Calculated properties

monoclinic K3GdF6 [P2_1/c, no. 14]
functional: revPBE+D3
unit cell dimension a: 6.442 angstrom
b lattice parameter: 6.698 angstrom
length of lattice vector c: 11.144 angstrom
unit cell parameter beta: 124.37 deg
measured: a = 6.376, b = 6.592 Å (single crystal, single-crystal X-ray diffraction, on the paper's own axes)